Calculated properties

## monoclinic Cd<sub>2</sub>Hg<sub>2</sub>STe<sub>3</sub> (space group Pm)
PET-OMAD-S+D3(BJ) (machine-learned potential) results
bulk elastic modulus: 49 GPa

## tetragonal Al<sub>2</sub>AsSb (space group P-4m2), same cell size and shape as Ga<sub>2</sub>AsSb
PBE+D3(BJ) results
bulk elastic modulus: 60 GPa

## Al5Ga3 (space group C2/m)
PET-OMAD-S (machine-learned potential) results
remark: doubtful
bulk elastic modulus: 70 GPa

## NbTiAlC (space group P3m1)
PET-OMAD-S (machine-learned potential) results
bulk elastic modulus: 146 GPa
measured: NbTiAlC (alloy, P63/mmc): bulk modulus = 183 GPa (synchrotron XRD in diamond anvil cell)

## BiNaCs₂F₆ (space group Fm-3m)
LDA results
bulk elastic modulus: 46 GPa

## SnCdSeTe (space group Pmm2)
PBEsol results
bulk elastic modulus: 37 GPa

## orthorhombic Fe<sub>3</sub>NiSi<sub>8</sub> (space group Pmmm)
MACE-MPA-0 (machine-learned potential) results
bulk elastic modulus: 152 GPa

## zinc-blende CdO
MACE-MPA-0 (machine-learned potential) results
bulk elastic modulus: 89 GPa
measured: CdO (monteponite, Fm-3m): bulk modulus = 148 GPa (298 K, isothermal, K' fixed at 4)